{"formula": "ZrPd₂Au", "sg": "I4/mmm", "case": "P = 10 GPa", "xc": "EAM (force field)", "average volume per atom [Å3/atom]": 16.8}
{"formula": "ZrRhPdAl", "sg": "F-43m", "xc": "GGA-PBEsol", "average volume per atom [Å3/atom]": 15.8}
{"formula": "FePd₄Au", "sg": "Pmmm", "xc": "BLYP", "calculated electronic band gap [eV]": 0.00}
{"formula": "TaV₂N", "sg": "C2/m", "xc": "GGA-PBEsol", "lowest ω_opt(Γ) (< 0 if imaginary) [cm-1]": 170.6}
{"formula": "Ba₄AsCl₅", "sg": "Immm", "xc": "optB86b-vdW", "remark": "doubtful: it includes the strain energy of another functional's geometry", "ΔE_f [eV atom⁻¹]": -2.38}
{"formula": "Mg₆Ir₂Rh", "sg": "P3̄m1", "xc": "r²SCAN", "electron-phonon resistivity at 300 K [μΩ cm]": 9.6}
{"formula": "MgTiRhTl", "sg": "F4̄3m", "xc": "PET-OMat-S+D3(BJ) (machine-learned potential)", "lowest ω_opt(Γ) (< 0 if imaginary) [cm-1]": 149.4, "isotropic average of the lattice thermal conductivity tensor at room temperature [W m⁻¹ K⁻¹]": 2.159, "average lattice thermal conductivity of the isotopically pure crystal at room temperature [W m⁻¹ K⁻¹]": 2.166}
{"formula": "ordered Mg₀.₄Cd₀.₆S", "sg": "R3m", "case": "+1.5% biaxial strain parallel to (0001)", "xc": "r²SCAN", "remark": "without LO-TO splitting", "ω_max(Γ) [cm-1]": 386}
{"formula": "Zr2VSi2Ge", "sg": "Cmmm", "xc": "N12", "average volume per atom [Å3/atom]": 16.1}
{"formula": "Zn₆SeS₅", "sg": "P31m", "xc": "r²SCAN", "isotropic average of the lattice thermal conductivity tensor at room temperature [W m⁻¹ K⁻¹]": 21.90, "in-plane (⊥ c) lattice thermal conductivity at room temperature [W m⁻¹ K⁻¹]": 21.70, "phonon thermal conductivity along the c-axis at room temperature [W m⁻¹ K⁻¹]": 22.29, "average lattice thermal conductivity of the isotopically pure crystal at room temperature [W m⁻¹ K⁻¹]": 23.39}
{"formula": "BaMg2Sb2", "sg": "I4/mmm", "case": "on the lattice of BaMg2Bi2", "xc": "HSE", "calculated electronic band gap [eV]": 0.96}
{"formula": "CoV2O6", "sg": "C2/m", "xc": "GGA-PBEsol", "magnetic moment [Bohr magnetons per atom]": 0.33, "observed": "saturation moment per atom = 0.5 μB (powder, in a saturating field, 2 K, SQUID-VSM)"}
{"formula": "RbAgSi₂", "sg": "P4/mmm", "xc": "TASK", "harmonic mean of the directional hole effective masses [mₑ]": 0.706}
{"formula": "PtNiGeSi", "sg": "Pmc21", "xc": "r²SCAN", "electron-phonon resistivity at 300 K [μΩ cm]": 17.4}
{"formula": "Al₃P₂As", "sg": "P4̄m2", "xc": "PET-OMat-S+D3(BJ) (machine-learned potential)", "ΔE_f [eV atom⁻¹]": -0.52}
{"formula": "Cd₅MgS₄Te₂", "sg": "P3m1", "xc": "HISS", "average electron effective mass [mₑ]": 0.19}